DFT results

| formula | space group | case | lab value | functional | remark | result |
|---|---|---|---|---|---|---|
| Cu2O | #224 | (001) biaxial strain, ε = -0.75% | unstrained Cu2O (Pn-3m): band gap 2.0 eV (bulk) | GW (G₀W₀@PBE) | - | calculated lowest direct band-gap energy E_dir 1.124 eV |
| SeO2 | #92 | - | - | r²SCAN+D3(BJ) | - | electron effective mass m* 2.30 m_e |
| Pt | - | - | shear modulus 64 GPa (approximate, depends on sample preparation), Young's modulus 170 GPa (fcc, 293 K), C11 346.7 GPa (fcc, 298 K), C12 251 GPa (cubic, single crystal, 298 K), C44 73.4 GPa (single crystal, 300 K, inelastic X-ray scattering) | SevenNet-0 (machine-learned potential) | - | Voigt–Reuss–Hill shear modulus 47.04 GPa; Hill-averaged Young's modulus 132.8 GPa; single-crystal elastic constant C11 279.9 GPa; single-crystal elastic constant C12 236.8 GPa; single-crystal elastic constant C44 78.79 GPa |
| NaZn2Mg2 | #139 | - | - | LDA | - | volumetric mass density 3.270 g/cm3; average nearest-neighbour interatomic distance 2.782 Å; a-axis length 3.715 Å; c 14.89 Å; average distance from the Mg site to its 5 nearest neighbors 2.841 Å |
| SnTiS4 | P2/m | - | - | PBE+D3(BJ) | - | Fermi-level density of states 0.157 states/eV per atom |
| CuAlTe2 | - | isolated sheet, in-plane uniaxial ε = +1.5%, ⊥ shortest lattice translation | - | optB88-vdW | doubtful | hole effective mass (harmonic mean over directions) 0.407 m_e |
| ordered WS1.25Se0.75 | #6 | Pm site ordering, fraction of unlike pairs = 25% | - | PET-OMat-S (machine-learned potential) | doubtful: it includes the strain energy of another functional's geometry | energy difference ΔE with respect to the Pm arrangement having 35% dissimilar-atom pairs -1.719 meV per atom |
| Ag5LiF6 | P-3m1 | -2% biaxial strain in the (0001) plane | - | PET-MAD-S 1.6 (machine-learned potential) | - | mean atomic volume 13 Å³/atom |
| Sr4As2O | #139 | - | a = 4.831 Å | PBEsol | - | a-axis length 4.817 Å; c 16.20 Å; volumetric mass density 4.560 g/cm3; average nearest-neighbour interatomic distance 2.718 Å; d_min(Sr–first shell) 2.409 Å; longest Sr bond length in the first coordination shell 3.093 Å |
| ordered ZrS0.5Se1.5 | - | isolated sheet | - | PBE | - | average nearest-neighbour interatomic distance 2.626 Å; vertical distance between the top and bottom atoms 3.379 Å; a-axis length 3.668 Å; length of lattice vector b 6.348 Å; average distance from the Zr site to its 6 nearest neighbors 2.692 Å |
| Li2TaTe2 | #115 | - | - | WC | doubtful: it includes the strain energy of another functional's geometry | ΔH_f -0.2 eV/atom |
| rutile GeO2 | #136 | +1.5% strain applied along the [110] axis | - | rigid-ion Morse (force field) | - | ΔE vs. the undeformed cell 2.746 meV per atom; uniaxial stress σ (positive in tension) 6.128 GPa |